Calculated properties

When Ba2GaNbO6 (Fm-3m) is calculated with MACE-MPA-0+D3(BJ) (machine-learned potential) (remark: without LO-TO splitting), the highest-frequency Γ mode without LO–TO splitting is 754 cm^-1. When Y2In (P63/mmc) is calculated with PBEsol+SOC, the mean density of states in a window of roughly ±0.2 eV centred on E_F is 1.392 states/eV per atom. When La6IrO12 (R-3) (+2.4% uniaxial strain along [0001]) is calculated with HSE06, the lowest Γ-point phonon frequency excluding acoustic modes (imaginary reported as negative) is 83.00 cm^-1. When SrTi2N3 (Immm) is calculated with PBEsol, the mean atomic volume is 12.2 Å³ per atom. When Ag3NbSe4 (P-43m) is calculated with PBEsol, the electron effective mass m* is 1.17 mₑ. We ran PET-OMat-S (machine-learned potential) on In2BiS (R-3m) and found that its B_0 is 44 GPa. When In4GaP3Sb2 (R3m) is calculated with PET-OMAD-S (machine-learned potential), the B_0 is 53 GPa. We ran HSE06 on Ga2Al2N3Sb (P3m1) (at 5 GPa) and found that its calculated energy band gap is 0.00 eV. We ran rVV10 on PtSn2Se6 (R-3) and found that its volumetric mass density is 6.610 g/cc, its ⟨d_NN⟩ is 2.618 Å, its a-axis lattice constant is 6.747 Å, its cell length c is 17.33 Å and its ⟨d_NN⟩ (Pt site, 6-fold coordination) is 2.570 Å. We ran r2SCAN on Mg2Zn3Al (R-3m) (-1.6% biaxial strain in the (0001) plane) and found that its mean density of states in a window of roughly ±0.2 eV centred on E_F is 0.311 states/eV per atom and its mean in-plane stress σ_∥ (positive = tensile) is -1.721 GPa. When PbSn4SeTe4 (I4mm) (+3% biaxial strain in the (100) plane, other dimensions held) is calculated with r2SCAN, the ⟨d_NN⟩ is 2.964 Å, the shortest Te nearest-neighbour distance is 2.980 Å and the maximum distance from Te to its first-shell neighbors is 3.829 Å. We ran r2SCAN on Ti2Cu3 (C2/m) and found that its formation energy is -0.05 eV per atom. When Ti2Cu3 (P4/nmm) is measured, the formation enthalpy is -46.8 kJ/mol (calorimetry). We ran PET-OMat-S (machine-learned potential) on Mg2ZrIn (P4/mmm) and found that its lowest Γ-point phonon frequency excluding acoustic modes (imaginary reported as negative) is 131.1 cm^-1. We ran SevenNet-0 (machine-learned potential) on ScInN (R-3m) and found that its lowest Γ-point phonon frequency excluding acoustic modes (imaginary reported as negative) is 12.90 cm^-1. When Hf2AlC (R3m) is calculated with r2SCAN-L, the mean density of states in a window of roughly ±0.2 eV centred on E_F is 0.292 states/eV per atom and the Fermi velocity averaged over the Fermi surface is 5.382 10⁵ m/s. When GdYIr3Ga (R3m) (at 8 GPa) is calculated with HSE06, the mean density of states in a window of roughly ±0.2 eV centred on E_F is 0.341 states/eV per atom, the spin polarization P close to the Fermi level is 7.53 % and the max. atomic spin moment m_s is 7.092 μ_B. When CdHg4Zn3Se8 (R3m) is calculated with optB86b-vdW (remark: doubtful: it includes the strain energy of another functional's geometry), the formation energy is -0.36 eV per atom. We ran HSE06 on Mn3Pt (Pm-3m) (+3% biaxial strain in the (110) plane) and found that its mean density of states in a window of roughly ±0.2 eV centred on E_F is 0.384 states/eV per atom, its spin polarization P close to the Fermi level is -37.10 % and its max. atomic spin moment m_s is 3.928 μ_B. Experimentally, Mn3Pt (Pm-3m) has an ordered moment of 3 μB (for Mn, give or take 0.3, at 77 K, by neutron diffraction, on a powder). When V4PdZn (P4/mmm) (on the lattice of V4NiZn) is calculated with PBEsol, the mean density of states in a window of roughly ±0.2 eV centred on E_F is 0.956 states/eV per atom. When YGa4AlAs6 (P3m1) is calculated with r2SCANh, the calculated energy band gap is 1.35 eV. When RuCuBi2O6 (R3) is calculated with PBEsol (remark: not the ground state; without LO-TO splitting), the highest-frequency Γ mode without LO–TO splitting is 587 cm^-1. When Mg2SiO4 (dimagnesium silicate) (P-3m1) (-2.4% uniaxial strain along [1-100]) is calculated with MVS, the calculated direct band gap is 6.051 eV. In experiments on unstrained Mg2SiO4 (forsterite, olivine, Pnma), the band gap is 8.8 eV (approximate). We ran r2SCAN on NbCoSn half-Heusler and found that its ν (Hill average) is 0.285, its polycrystalline P-wave velocity is 5.734 km s⁻¹, its aggregate shear-wave velocity V_S is 3.146 km s⁻¹ and its Θ_D (elastic) is 403.2 K. When TiCu2Zn (Fm-3m) is calculated with PET-OMAD-S (machine-learned potential), the mean atomic volume is 12.9 Å³ per atom. When In4AlSb3P2 (Cm) is calculated with r2SCAN, the shortest Al nearest-neighbour distance is 2.369 Å and the maximum distance from Al to its first-shell neighbors is 2.683 Å. When NaHSe (sodium hydroselenide) (P21/m) is calculated with HSE06, the lowest Γ-point phonon frequency excluding acoustic modes (imaginary reported as negative) is 52.59 cm^-1. When Hf2TiSiO8 (Cmm2) is calculated with r2SCAN, the volumetric mass density is 7.224 g/cc, the ⟨d_NN⟩ is 1.892 Å, the a-axis lattice constant is 6.491 Å, the lattice parameter b is 6.544 Å, the cell length c is 6.071 Å and the ⟨d_NN⟩ (Ti site, 6-fold coordination) is 1.972 Å. When Ca2RuIrGaSi (Pmm2) (+6.75% shear strain between [010] and [100]) is calculated with WC, the mean density of states in a window of roughly ±0.2 eV centred on E_F is 0.312 states/eV per atom. We ran PBEsol on Cs3SO4F (P-43m) and found that its Hill shear modulus is 12.02 GPa, its VRH-averaged elastic modulus E is 31.36 GPa, its elastic tensor component C11 is 42.65 GPa, its elastic tensor component C12 is 18.82 GPa and its elastic tensor component C44 is 12.09 GPa. When Zr2SiGeO8 (I-4m2) is calculated with PBEsol, the lowest Γ-point phonon frequency excluding acoustic modes (imaginary reported as negative) is 113.2 cm^-1, the mean high-frequency relative permittivity is 4.354, the directionally averaged long-wavelength refractive index is 2.087 and the birefringence (n_e − n_o) is 0.080. When HgZn3S2Te2 (R3m) is calculated with PET-OMat-S (machine-learned potential), the lowest Γ-point phonon frequency excluding acoustic modes (imaginary reported as negative) is 20.85 cm^-1. When HfZrPtSe6 (P3m1) (+1% biaxial strain in the (0001) plane) is calculated with rev-vdW-DF2, the strain energy is 2.198 meV/atom and the mean in-plane stress σ_∥ (positive = tensile) is 1.430 GPa.